Simulation summary

MoW2Si6 (space group C222), +0.8% uniaxial strain along [100]
functional: PBE
lattice parameter along the a axis: 4.653 Å
b: 7.999 Å
lattice parameter c: 6.621 Å
theoretical density: 8.518 g/cm³
average nearest-neighbor distance ⟨d_NN⟩: 2.574 Å
minimum first-shell distance around Si: 2.567 Å

Pb2TiSnO6 (space group P4mm)
functional: PBEsol
lattice parameter along the a axis: 3.993 Å
lattice parameter c: 8.174 Å
theoretical density: 8.627 g/cm³
average nearest-neighbor distance ⟨d_NN⟩: 2.080 Å
minimum first-shell distance around Pb: 2.537 Å
maximum first-shell bond length around lead: 3.043 Å

TiSiC2 (space group P63mc)
functional: LDA
lattice parameter along the a axis: 3.151 Å
lattice parameter c: 10.58 Å
theoretical density: 3.649 g/cm³
average nearest-neighbor distance ⟨d_NN⟩: 1.919 Å

GaIn3AsSb3 (space group Pmm2), +1.6% uniaxial strain along [010]
functional: PBEsol
lattice parameter along the a axis: 4.454 Å
b: 4.539 Å
lattice parameter c: 12.53 Å
theoretical density: 5.600 g/cm³
average nearest-neighbor distance ⟨d_NN⟩: 2.713 Å
minimum first-shell distance around Sb: 2.684 Å

A15 InNb3
functional: PBEsol
lattice parameter along the a axis: 5.259 Å
theoretical density: 8.986 g/cm³
average nearest-neighbor distance ⟨d_NN⟩: 2.707 Å
measured: a = 5.303 Å (experimental column of Table I)

Pt2GeSi (space group Pmc2_1), -0.75% uniaxial strain along [010]
functional: LDA
lattice parameter along the a axis: 3.627 Å
b: 11.83 Å
lattice parameter c: 5.660 Å
theoretical density: 13.43 g/cm³
average nearest-neighbor distance ⟨d_NN⟩: 2.431 Å
minimum first-shell distance around Si: 2.403 Å

TiMnO2Br2 (space group Pmm2)
functional: rev-vdW-DF2
lattice parameter along the a axis: 3.442 Å
b: 3.787 Å
lattice parameter c: 8.587 Å
theoretical density: 4.371 g/cm³
average nearest-neighbor distance ⟨d_NN⟩: 2.175 Å

CsRbAgSbCl6 (space group F-43m)
functional: r2SCAN
lattice parameter along the a axis: 10.65 Å
theoretical density: 3.630 g/cm³
average nearest-neighbor distance ⟨d_NN⟩: 2.872 Å

Bi2RbCsF8 (space group P2/m)
functional: PBEsol
lattice parameter along the a axis: 7.244 Å
b: 4.174 Å
lattice parameter c: 7.876 Å
theoretical density: 5.778 g/cm³
average nearest-neighbor distance ⟨d_NN⟩: 2.404 Å
angle β between the conventional lattice vectors a and c: 107.9 °

Ti2SiGe (space group Pmmm), +2.4% biaxial strain in the (100) plane
functional: PBE
lattice parameter along the a axis: 3.588 Å
b: 3.882 Å
lattice parameter c: 4.553 Å
theoretical density: 5.143 g/cm³
average nearest-neighbor distance ⟨d_NN⟩: 2.643 Å
minimum first-shell distance around Si: 2.643 Å

GaIn5P2As4 (space group Cm)
functional: PBE
lattice parameter along the a axis: 22.21 Å
b: 4.264 Å
lattice parameter c: 7.405 Å
theoretical density: 5.051 g/cm³
average nearest-neighbor distance ⟨d_NN⟩: 2.577 Å
angle β between the conventional lattice vectors a and c: 109.5 °

NbTaO5 (space group P2/m), -2.4% biaxial strain in the (001) plane
functional: r2SCAN
lattice parameter along the a axis: 5.445 Å
b: 3.472 Å
lattice parameter c: 12.27 Å
theoretical density: 5.068 g/cm³
average nearest-neighbor distance ⟨d_NN⟩: 1.855 Å
minimum first-shell distance around O: 1.805 Å